DFT results

HSE gives KMoOCl5 [C2/m] a calculated lowest direct bandgap of 1.57 eV.
HSE predicts that NaSi₃As₃ [Cmc2₁] has a calculated lowest direct bandgap of 1.68 eV.
HSE gives LiSiC₂ [I-4m2] a calculated lowest direct bandgap of 2.89 eV.
r²SCAN predicts that CsAl(CN₂)₂ [Fdd2] (spin-unpolarized) has a calculated lowest direct bandgap of 4.36 eV.
HSE predicts that TlIn3Te5 [R32] has a calculated lowest direct bandgap of 1.52 eV and a calculated band gap with SOC of 1.33 eV.
HSE06+D3 gives GaSeCl [Pnnm] a calculated lowest direct bandgap of 3.76 eV, a crystallographic density Dx of 4.16 g/cm^3 and an energy relative to competing phases of -33 meV per atom. As measured, GaSeCl (phase not stated) has a density of 3.54 g/cm³.
HSE06+D3 predicts that LiAgGa₂Se₄ [I-4] has a calculated lowest direct bandgap of 2.51 eV, a crystallographic density Dx of 5.14 g/cm^3 and an energy relative to competing phases of -1 meV per atom. Experiment gives Li0.5Ag0.5GaSe2 (alloy, I-42d) a band gap of 2.2 eV.
HSE gives antimony sulfide [R-3m] a calculated lowest direct bandgap of 0.78 eV. As measured, Sb2S3 (Pnma) has a smallest direct gap of 1.72 eV (single crystal, direct, optical absorption).